BiNi2AlO6 in R3
functional: r2SCAN+U+rVV10
volume: 10.4 Å³ per atom

CdMoN2 in P63/mmc
functional: DFT (r2SCAN)
volume: 11.2 Å³ per atom

ZrNbMoN5 in Cmc2_1
functional: DFT (r2SCAN)
volume: 13.3 Å³ per atom

Ag2IrGa in I4/mmm
functional: DFT (r2SCAN)
volume: 15.8 Å³ per atom

ZnHf2O5 in Cmc21
functional: DFT (r2SCAN)
volume: 11.4 Å³ per atom

LaTiAg6 in Pmm2
functional: DFT (r2SCAN)
volume: 19.9 Å³ per atom

MnFe2Pd in Pmma
functional: DFT (r2SCAN)
volume: 13.5 Å³ per atom

Sr3WP4 in R3c
functional: DFT (r2SCAN)
volume: 26.5 Å³ per atom

MnVO3 in Pnma
functional: r2SCAN+U
volume: 12.2 Å³ per atom

Co2ZnGe in Fm-3m
functional: DFT (r2SCAN)
volume: 11.5 Å³ per atom

Cu3VO5 in C2/m
functional: r2SCAN+U
volume: 11.5 Å³ per atom

Fe6RuAl8 in P4/mmm
functional: DFT (r2SCAN)
volume: 13.3 Å³ per atom

ZrTa2Ge3 in P-6m2
functional: DFT (r2SCAN)
volume: 18.6 Å³ per atom

Ti2O3 in Fddd
functional: r2SCAN+U
volume: 11.1 Å³ per atom
experiment: Ti2O3 (R-3c): volume = 10.44 Å³/atom (diffraction)

Cu2Hg2SnSe5 in C2
functional: r2SCAN+rVV10
volume: 25.1 Å³ per atom

K10LaSi3O12(NO3) in R3
functional: DFT (r2SCAN)
volume: 16.9 Å³ per atom

Sn2OBr2·H2O in P4_2
functional: r2SCAN+rVV10
volume: 20.3 Å³ per atom

CaHgGe in Pnma
functional: r2SCAN+rVV10
volume: 22.8 Å³ per atom

Ag2Cu2O(SeO4) in P4/mbm
functional: r2SCAN+rVV10
volume: 11.6 Å³ per atom

BaGe2Te3 in R-3c
functional: r2SCAN+rVV10
volume: 34.5 Å³ per atom

CoNi2Cu in P4/mmm
functional: DFT (r2SCAN)
volume: 10.9 Å³ per atom

PtCrTe2 in C2/m
functional: DFT (r2SCAN)
volume: 23.7 Å³ per atom

SbBSeS3 in P2_1/c
functional: r2SCAN+rVV10
volume: 23.8 Å³ per atom

SrAgNbO4 in Pmc2_1
functional: DFT (r2SCAN)
volume: 15.4 Å³ per atom

Hf6Ge in Cmcm
functional: DFT (r2SCAN)
volume: 21.4 Å³ per atom

Pd3C2 in P-1
functional: DFT (r2SCAN)
volume: 13.1 Å³ per atom

CsKTe in P6_3
functional: SCAN
volume: 45.5 Å³ per atom

Ba3MgO4 in Pmmm
functional: DFT (r2SCAN)
volume: 18.6 Å³ per atom

LiCuS in P63/mmc
functional: DFT (r2SCAN)
volume: 14.8 Å³ per atom

Ti2Ge2O5 in P2_1
functional: r2SCAN+U
volume: 12.7 Å³ per atom

YNbF6 in P3
functional: DFT (r2SCAN)
volume: 16.9 Å³ per atom

BaLa5Ga3 in P1
functional: DFT (r2SCAN)
volume: 33.7 Å³ per atom